F7 Ga1 Sn1 in P2_1, #4 by r2SCAN+rVV10 => volume 11.9 Å³ per atom
K2HgSnTe4 in I-42m by r2SCAN+rVV10 => volume 33.8 Å³ per atom
Ag13 Ge17 Ni48 in P3, #143 by r2SCAN => volume 12.3 Å³ per atom
Al1 Sb3 Ti5 in Pnma, #62 by r2SCAN => volume 18.8 Å³ per atom
Gd1 Hg7 Li1 S8 Se8 Zn7 in Cm, #8 by r2SCAN+rVV10 => volume 24.2 Å³ per atom
Cu2Ga3Al3TeS9 in P1 by r2SCAN => volume 21.1 Å³ per atom
Cs4NaSnWO3F9 in R3m by r2SCAN => volume 18.4 Å³ per atom
O1 Pb1 in Aem2, #39 by r2SCAN+rVV10 => volume 19.1 Å³ per atom [expt.: O1 Pb1 (P4/nmm): volume 19.67 Å³/atom (182 K, diffraction)]